Calculated properties

According to MN12-L, Y3Ag2Al (No. 123) has a calculated bandgap energy of 0.00 eV.
According to HSE12, 1T-NbTe2 (No. 164) has a calculated bandgap energy of 0.00 eV. As measured, NbTe2 (C2/m) has a band gap of 0 eV (a metal, no gap).
According to GGA-PBEsol, Cs2KRbAu2P2 (No. 6) (at a pressure of 2 GPa) has a calculated bandgap energy of 0.62 eV.
According to OFR2, FrMgI3 (No. 194) has a calculated bandgap energy of 3.33 eV.
At the HSE level, IrPtGeSi (No. 31) shows a calculated bandgap energy of 0.00 eV.
At the r2SCAN0 level, Pb7SnTe8 (No. 123) (remark: doubtful: the k-mesh, or the interpolation on it, may be too coarse) shows a calculated bandgap energy of 1.59 eV.
At the GLLB-SC level, Mg2ZnO3 (No. 164) shows a calculated bandgap energy of 5.65 eV.
According to HSE12, Ir5Ni (P4/mmm) (-2% biaxial strain in the (110) plane) has a calculated bandgap energy of 0.00 eV.
At the LAK level, SrMg2Sn2 (No. 139) (+1.2% strain applied along the [110] axis) shows a calculated bandgap energy of 0.00 eV.
At the SCAN level, InBP2 (No. 160) shows a calculated bandgap energy of 0.25 eV.
According to r2SCAN+D3(BJ), Sc2In2AlN5 (R3m) has a calculated bandgap energy of 2.19 eV.
According to DD-PBE0, Ga3P2Sb (No. 119) (at a pressure of 6 GPa) has a calculated bandgap energy of 1.02 eV. When Ga3P2Sb (alloy, F-43m) is measured, the band gap is 1.7 eV (film, spectroscopic ellipsometry).